Benchmark for Ba7Sc6Al2O19 (P63/mmc)

Volume. Calculations give 15.12 Å³/atom with r²SCAN. Measurements give 15.13 Å³/atom (diffraction).